Calculations on cubic BAs [F-43m] with HSE03 yield a theoretical band gap of 1.67 eV. When it is measured, the band gap is 1.83 eV (zincblende, single crystal, UV-Vis transmission).

With r2SCAN, we obtain for a thin film exposing the (100) face of TiNiSi2 (about 8 Å thick, orientation given in the ordered crystal's axes, with hafnium in place of the outermost titanium) a density of states within about 0.2 eV of the Fermi level of 0.340 states/eV per atom.

With PBE, we obtain for 6H-SiC [P63mc] a lattice constant a of 3.095 Å and a lattice constant c of 15.19 Å. When SiC (P63mc) is measured, a = 3.082, c = 15.112 Å (6H).

Calculations on a neutral Cd vacancy in MgCdZn2S4 [P3m1] (under +1.5% of biaxial strain in the (0001) plane, 32-atom cell) with PBEsol yield a mean outward shift of the defect site's first shell of neighbours of -0.133 Å and a largest shift of a host atom of 0.170 Å.

Calculations on orthorhombic TlF [Pbcm] with rev-vdW-DF2 yield a lattice constant a of 6.088 Å, a lattice constant b of 5.394 Å, a lattice constant c of 5.248 Å, a density of 8.609 g/cm³, a mean distance to the nearest neighbour of 2.475 Å and a mean spacing of the layers of 6.088 Å. In the lab, it shows a = 6.096, b = 5.489, c = 5.183 Å (diffraction, on the paper's own axes) and a density of 8.36 g/cm³ (orthorhombic).

Calculations on fluorite-type CoSi2(110) surface [Fm-3m] (film 7.6 angstroms in thickness) with PBE yield a surface energy of 1.70 J/m².

Calculations on Pb substituting for Al (site 2 of 2) in InGa3Al2N6 [Pm] (1 in 4) with PET-MAD-S 1.6+D3(BJ) (machine-learned potential) yield a substitution energy of 5.37 eV.

Calculations on the (11-20) surface of SnSi3C4 [P3m1] (6.4 Å film) with PBE yield a theoretical smallest direct gap of 0.914 eV.